Simulation summary

trigonal Mo1 S1 Se3 W1 (P-3m1) by HSE06+D3 => atomic volume 18 Å^3/atom
Rb2Bi6O3S6Cl2 (P-1) by r²SCAN+rVV10 => magnetic moment per atom 0.0 μB per atom
Bi2Mn(TeO6)(SeO4)2 (P-31c) by HSE06 => calculated smallest direct gap 3.16 eV, calculated band gap in the presence of spin-orbit coupling 3.15 eV
monoclinic BiS$_2$ (bismuth sulfide) (C2/m) by HSE06 => calculated smallest direct gap 1.91 eV, calculated band gap in the presence of spin-orbit coupling 1.23 eV; vs observed: optical gap 1.1 eV (at an unstated temperature, by UV-Vis-NIR spectroscopy)
tetragonal Fe$_7$Ni$_{16}$B$_6$ (iron nickel boride) (I4/mmm) by r2SCAN => density 8.11 g/cm³, signed distance to the hull of all other phases (positive above) 15 meV per atom, energy of cohesion 5.18 eV per atom, DOS at the Fermi level 0.65 per eV per atom
cubic antiperovskite Mg$_3$SbN by r²SCANh => calculated energy gap 1.7 eV; vs observed: Mg3SbN (Pm-3m): smallest direct gap 1.3 eV (film, 295 K, optical absorption onset)
triclinic FeAl$_{10}$Mo$_9$O$_{30}$ (iron aluminum molybdenum oxide) (P1) by r²SCAN+U => magnetic moment per atom 0.0 μB per atom
trigonal TiNi$_3$Al$_2$ intermetallic (P-3m1), (11-20)-oriented surface by the study of adsorption in HSE06+D4 (starting from r²SCAN's structures) => E$_{ads}$(H) from HSE06+D4 -0.73 eV, E$_{ads}$(N) from HSE06+D4 -1.33 eV, HSE06+D4 adsorption energy difference (H minus N) 0.60 eV
monoclinic Na$_{10}$LiAl$_{11}$O$_{22}$ (sodium lithium aluminum oxide) (Cm) by r2SCAN => rigidity modulus 47 GPa, tensile modulus 119 GPa
tetragonal Cu1 In1 Se4 Si1 (I-4) by HSE06 => calculated smallest direct gap 2.19 eV, calculated band gap in the presence of spin-orbit coupling 2.09 eV
rhombohedral Sr$_3$PbS$_4$ (strontium lead sulfide) (R-3m), $\mathrm{P_{S}}$ defect by the study of a defect (r²SCAN, against HSE06's band edges, with one trapped carrier's self-interaction removed) => defect formation energy at mid-gap under the most favorable growth conditions 0.90 eV
cubic B1 Sb1 (F-43m), (210)-oriented surface by r2SCAN (remark: may be polar) => γ$_{surf}$ 1.3 J/m²